DFT results

| Crystal | Symmetry | System | observed | Functional | Remark | Result |
|---|---|---|---|---|---|---|
| Hf2KLaO6 | #38 | - | - | PBEsol | - | mean electronic dielectric constant ε∞ 4.566; n_avg (long-wavelength limit, mean over directions) 2.137 |
| BrGaS | #59 | uniaxial ε_[010] = -3.6%, ε⊥ = 0 | - | PBE+D3(BJ) | doubtful | mean electronic dielectric constant ε∞ 6.581; n_avg (long-wavelength limit, mean over directions) 2.565 |
| antifluorite potassium hexachloroplatinate | - | - | refractive index = 1.823 (powder, at 589 nm, grain immersion in white light) | PBEsol | - | mean electronic dielectric constant ε∞ 3.443; n_avg (long-wavelength limit, mean over directions) 1.855; extraordinary minus ordinary refractive index 0.000 |
| rocksalt lead telluride | - | uniaxial [001] strain of +1% | unstrained PbTe (Fm-3m): electronic permittivity = 32.8, refractive index = 5.5 (at 10600 nm, 298 K) | PBE | doubtful | mean electronic dielectric constant ε∞ 26.61; n_avg (long-wavelength limit, mean over directions) 5.159 |